Simulation summary

monoclinic NbNiPZr (space group P2₁/m, monoclinic) by DFT-PBEsol → theoretical band gap 0.00 eV
rhombohedral InSbSe₂ (10-10) surface (space group R-3m, rhombohedral), t_film = 4.8 Å by DFT-PBEsol → theoretical band gap 0.00 eV
trigonal AuCoCu₄Sn₆ (10-10) surface (space group P-3m1, trigonal), t_film = 7.1 Å by hybrid DFT (HSE06) → theoretical band gap 0.00 eV
tetragonal Cs₂In₃ (space group I4/mmm, tetragonal) by r2SCANh+SOC (remark: doubtful: the k-mesh, or the interpolation on it, may be too coarse) → theoretical band gap 0.27 eV
orthorhombic CrISe (space group Pmmn, orthorhombic), two-dimensional crystal, 2 layers thick by PBEsol+DMFT → theoretical band gap 0.64 eV
tetragonal Te₄V (space group P4/nbm, tetragonal) by rVV10 → theoretical band gap 0.00 eV
monoclinic Hf₃O₈Sn (space group P2, monoclinic) by OFR2 → theoretical band gap 3.87 eV
orthorhombic S₃SeSnW (110) surface (space group Imm2, orthorhombic), t_film = 10.2 Å by hybrid DFT (HSE06) → theoretical band gap 0.00 eV
monoclinic PdPtSe₂Te₂ (space group P2₁/c, monoclinic) by rSCAN → theoretical band gap 0.00 eV
Ag3Te (space group P63/mmc), (0001) surface, 7.1 Å film by hybrid DFT (HSE06) → theoretical band gap 0.00 eV
rhombohedral magnesium orthovanadate (0001) surface (space group R-3m, rhombohedral), t_film = 13.7 Å by HSEsol → theoretical band gap 2.82 eV [observed: bulk Mg3V2O8 (Cmce): optical gap = 3.85 eV (fundamental absorption boundary, optical absorption)]
Sc4SiTe3 (space group I4/mmm), (100) surface, 11.4 Å film by hybrid DFT (HSE06) → theoretical band gap 0.00 eV
triclinic Cd₆MgS₂Te₈Zn₃ (space group P1, triclinic) by hybrid DFT (HSE06) → theoretical band gap 1.56 eV
Cl₂CuK, (11-20) slab, thickness: approx. 10 Å, indexing: ordered cell by HISS → theoretical band gap 5.46 eV
monoclinic Bi₃InSe₆ (010) surface (space group P2₁/m, monoclinic), t_film = 6.2 Å by hybrid DFT (HSE06) → theoretical band gap 1.83 eV [observed: Bi1.5In0.5Se3 (alloy, R-3m): band gap = 0.6 eV (film, optical)]
monoclinic HfPt₄S₄Se₆ (space group Cm, monoclinic) by r2SCAN+D3(BJ) → theoretical band gap 0.59 eV
monoclinic Al₂Co₂Ni₃ (001) surface (space group C2/m, monoclinic), t_film = 11.2 Å by hybrid DFT (HSE06) → theoretical band gap 0.00 eV
monoclinic BeCl₃Cs (110) surface (space group C2/m, monoclinic), t_film = 14.0 Å by hybrid DFT (HSE06) → theoretical band gap 6.51 eV
orthorhombic GeSnTe₂ (100) surface (space group Fdd2, orthorhombic), t_film = 15.1 Å by HISS+SOC → theoretical band gap 0.55 eV
tetragonal Cd₂SeTe₂Zn (space group I-4m2, tetragonal) by hybrid DFT (HSE06) → theoretical band gap 1.47 eV
SrCuSF (space group P4/nmm), (100) surface, 5.8 Å film by HISS → theoretical band gap 2.40 eV [observed: bulk SrCuSF (P4/nmm): band gap = 3.1 eV]
ZrZn3 (space group P63/mmc), (0001) surface, 4.3 Å film by HISS → theoretical band gap 0.00 eV
Ir2Sn (space group Pnma) by HSEsol+SOC → theoretical band gap 0.00 eV
La3Ag2Al4, (001) film, about 8 Å thick (on the ordered crystal's own axes), with In for the outermost Al by hybrid DFT (HSE06) → theoretical band gap 0.00 eV